DFT results

PET-OMAD-S (machine-learned potential) predicts that Cd4 S1 Te3 (space group R3m, No. 160) has a formation energy of -0.41 eV/atom. DFT (LDA) predicts that barium gallium tantalum oxide (Ba2GaTaO6) (space group Fm-3m, No. 225) (remark: doubtful: it includes the strain energy of another functional's geometry) has a formation energy of -3.17 eV/atom. LAK predicts that Be2 Ge1 P4 Pb1 (space group I-4, No. 82) (remark: doubtful: it includes the strain energy of another functional's geometry) has a formation energy of -0.16 eV/atom. SOGGA11 gives SrV2PdO8 (space group P-3) (remark: doubtful: it includes the strain energy of another functional's geometry) a formation energy of -1.70 eV/atom. DFT (r2SCAN) predicts that BSi2As (space group I-42d) has a formation energy of -0.09 eV/atom. Experimentally, AuSn (P63/mmc) has a formation enthalpy of -30.5 kJ/mol (at 273 K, by metal solution calorimetry). BEEF-vdW gives the Au-Sn compound AuSn (space group Fm-3m, No. 225) a formation energy of -0.11 eV/atom. DFT-PBEsol gives As1 In2 O8 W1 (space group Cmmm, No. 65) a formation energy of -1.65 eV/atom. DFT (LDA) predicts that indium gallium aluminum arsenide (In2GaAlAs4) (space group R3m, No. 160) (remark: doubtful: it includes the strain energy of another functional's geometry) has a formation energy of -0.28 eV/atom. DFT-PBEsol predicts that the Sr-Ca-Au-Ag compound SrCaAuAg (space group Amm2, No. 38) has a formation energy of -0.52 eV/atom. hybrid DFT (HSE06) predicts that the Ru-Pt compound RuPt3 (space group Pm-3m, No. 221) has a formation energy of 0.09 eV/atom. DFT (LDA) predicts that Ge4 Ta3 Te4 Zr1 (space group I4mm, No. 107) has a formation energy of -0.40 eV/atom. OFR2 predicts that hafnium tungsten nitride (Hf2WN3) (space group I4/mmm, No. 139) has a formation energy of -1.34 eV/atom. DFT (LDA) predicts that potassium strontium thallium chloride (KSrTlCl6) (space group P312, No. 149) (remark: doubtful: it includes the strain energy of another functional's geometry) has a formation energy of -1.74 eV/atom. SevenNet-l3i5 (machine-learned potential) predicts that Ni5GeAs (space group P4/mmm) has a formation energy of -0.27 eV/atom. hybrid DFT (HSE06) predicts that Zn4HgSTe4 (space group R3m) has a formation energy of -0.55 eV/atom. When In4Te3 (Pnnm) is measured, the formation enthalpy is -235.5 kJ/mol, or -0.3487 eV/atom (powder, 298.15 K, bomb calorimetry of the reaction with Te to InTe). PET-MAD-S 1.6 (machine-learned potential) predicts that indium telluride (In4Te3) (space group R-3m, No. 166) has a formation energy of -0.36 eV/atom.